Computed values

Formula & Symmetry & Case & Theory & Remark & V/N [Å³ per atom] & measured \\
\hline
orthorhombic AlGa3InAs5 & Imm2 & - & r2SCAN & - & 24 & - \\
LaF2Cl & R-3m & - & PBEsol+D3 & - & 18 & - \\
monoclinic VNbS5 & P2_1/m & - & r2SCAN+D3(BJ) & - & 22 & - \\
rutile VO2 & - & - & SevenNet-0 (machine-learned potential) & doubtful: it relaxed to a cell whose proportions differ from the given one's by over 8% & 10 & volume = 9.77 Å³/atom (diffraction) \\
Pb6SeSTe4 & C2/m & - & r2SCAN & - & 32 & - \\
monoclinic Al2ZnAu2Sr & C2/m & - & r2SCAN & - & 21 & - \\
tetragonal CoIrSrSi2 & I-4m2 & - & optB88-vdW & - & 17 & - \\
tetragonal ZrSc3Sb2 & P-4m2 & - & LDA & - & 22 & - \\
MoRu & Pm-3m & - & MS0 & - & 15 & - \\
CsRbBr2 & P-6m2 & - & PET-MAD-S 1.6 (machine-learned potential) & - & 45 & - \\
trigonal Zn3HgSTe3 & P3m1 & +1.6% equibiaxial strain in (10-10) & r2SCAN & - & 28 & - \\
BaAg2Sn2 & I4/mmm & - & PET-OMAD-S (machine-learned potential) & - & 26 & volume = 26.26 Å³/atom (diffraction) \\
ZnAt2 & P-3m1 & - & BEEF-vdW & - & 40 & - \\
B2 AlCo & - & - & HISS & - & 11 & - \\
monoclinic PtNiNb & C2/c & +4.5% equibiaxial strain in (001) & HSE06 & - & 15 & - \\
4H-ZnS & - & - & Stillinger-Weber (force field) & - & 20 & volume = 19.81 Å³/atom (4-layer polytype, diffraction) \\